Simulation summary

rhombohedral VTcF<sub>6</sub> (R-3) was studied in r2SCANh, where its calculated energy gap equals 1.30 eV.
Within HSE06, CsYCdSe3 (R3m) is found to have a calculated energy gap of 2.60 eV. When CsYCdSe3 (Cmcm) is measured, the optical gap is 2.54 eV (for light along the 11.1 Å axis, at an unstated temperature, by optical absorption, on a single crystal).
GdPt2 (Fd-3m) was studied in PBE, where its calculated energy gap equals 0.00 eV.
trigonal zirconium phosphite (P-3m1) was studied in HSE06, where its calculated energy gap equals 6.07 eV.
orthorhombic KAlICl<sub>3</sub> (Pnma) was studied in DD-r2SCANH with spin-orbit coupling, where its calculated energy gap equals 7.14 eV.
Within HSE06, cotunnite HfO2 (Pnma) is found to have a calculated energy gap of 4.97 eV. In the lab, HfO2 (phase not stated) shows a band gap of 5.6 eV.
Within PBE, CuCrS2 (R3m) is found to have a calculated energy gap of 0.54 eV. Measurements on CuCrS2 (R3m) find a band gap of 0.83 eV (nanostructure, UV-vis-NIR absorption).
tetragonal Si<sub>3</sub>O<sub>4</sub>F<sub>4</sub> (I-42d) was studied in r2SCAN, where its calculated energy gap equals 7.58 eV.
monoclinic HfVF<sub>8</sub> (C2/c) was studied in HSE06, where its calculated energy gap equals 4.00 eV.
Within HSE06, tetragonal InGaTe<sub>5</sub> (I-4) is found to have a calculated energy gap of 1.54 eV.
Within r2SCAN+U, Li4Ni2Cr3O9 (C2) is found to have a calculated energy gap of 0.00 eV.
Within r2SCAN+rVV10, orthorhombic TlGeI<sub>3</sub> (Pnma) is found to have a calculated energy gap of 2.09 eV.
cubic ThTeSe (P2<sub>1</sub>3) was studied in HSE06, where its calculated energy gap equals 2.38 eV.
Within DD-RSH-CAM with spin-orbit coupling, tetragonal zinc thioaluminate (I-42m) is found to have a calculated energy gap of 4.74 eV. As measured, ZnAl2S4 (spinel, Fd-3m) has a band gap of 3.42 eV.
cubic LaIrTe (F-43m) was studied in HSE06, where its calculated energy gap equals 0.35 eV.
monoclinic K<sub>2</sub>Cd(N<sub>3</sub>)<sub>4</sub> (C2/m) was studied in DD-r2SCANH with spin-orbit coupling, where its calculated energy gap equals 6.13 eV.
Within r2SCAN+rVV10, orthorhombic RbAuBi (Imma) is found to have a calculated energy gap of 0.00 eV.
Within r2SCAN, tetragonal BaMgNH (P4/nmm) is found to have a calculated energy gap of 2.25 eV.
monoclinic zinc oxalate (C2/m) was studied in HSE06, where its calculated energy gap equals 3.81 eV.
spinel cobalt orthogermanate was studied in r2SCAN, where its calculated energy gap equals 0.69 eV. In the lab, it shows a band gap of 3.16 eV (diffuse reflectance).
Within HSE06, RaHfBr6 (R-3) is found to have a calculated energy gap of 3.95 eV.
monoclinic Sc<sub>2</sub>Ti<sub>3</sub>Te<sub>4</sub> (C2/m) was studied in PBEsol, where its calculated energy gap equals 0.00 eV.
Within HSEsol, rhombohedral CaHgO<sub>2</sub> (R-3m) is found to have a calculated energy gap of 3.74 eV.
Within HSE06, rhombohedral K<sub>4</sub>HgP<sub>2</sub> (R-3m) is found to have a calculated energy gap of 1.70 eV.